| Formula | Space group | Case | Method | Remark | Volume [Å³ per atom] | experiment |
|---|---|---|---|---|---|---|
| rock-salt tin(II) sulfide | - | - | MACE-MPA-0 (machine-learned potential) | - | 25.1 | volume = 24.39 Å³/atom (diffraction) |
| Pb3HgSnS5 | I4mm | at 4 GPa | PET-OMat-S (machine-learned potential) | - | 24.0 | - |
| beta-antimony(III,V) oxide | C2/c | - | PBEsol+D3(BJ) | - | 12.5 | volume = 12.66 Å³/atom (diffraction) |
| CsCl-type MoTa | - | - | DFT (PBEsol) | - | 16.3 | - |
| Bi₃N₅ | Imm2 | - | DFT (r2SCAN) | - | 15.0 | - |
| GePdTi | P4/nmm | - | SCAN | - | 15.7 | GePdTi (P-62m): volume = 15.52 Å³/atom (293 K, diffraction) |
| CoRu₂W | P4/mmm | - | MACE-MPA-0 (machine-learned potential) | - | 13.5 | - |
| Al₄Ga₄N₇P | Cm | +2.4% equibiaxial strain in (010) | MACE-MPA-0+D3(BJ) (machine-learned potential) | - | 12.4 | - |
| NaMnAs | P4/nmm | - | MACE-MPA-0+D3(BJ) (machine-learned potential) | - | 17.8 | volume = 20.87 Å³/atom (diffraction) |
| ordered Ge₀.₇₅Si₁.₂₅C | P3m1 | under an applied pressure of 4.5 GPa | DFT (PBE) | doubtful: the k-mesh, or the interpolation on it, may be too coarse | 14.2 | - |
| AlO₃Y | P3m1 | - | PET-OMAD-S+D3(BJ) (machine-learned potential) | - | 11.4 | AlO3Y (P63/mmc): volume = 12.34 Å³/atom (diffraction) |
| FeMn₂Ni | P2/m | - | DFT (PBEsol) | doubtful | 10.6 | - |
| Ga₂NiS₂Se₂ | C2 | - | DFT (PBEsol) | - | 21.0 | - |
| CsF₄LiZn | P4/mmm | under an applied pressure of 2 GPa | PBE+D3 | - | 15.7 | - |
| macedonite (lead titanium oxide) | - | -3.6% equibiaxial strain in (001) | DFT (PBE) | doubtful: it relaxed to a cell whose proportions differ from the given one's by over 8% | 13.9 | unstrained PbTiO3 (P4mm): volume = 12.68 Å³/atom (298 K, diffraction) |
| Cu₂Pt | I4/mmm | - | SevenNet-l3i5 (machine-learned potential) | - | 13.2 | - |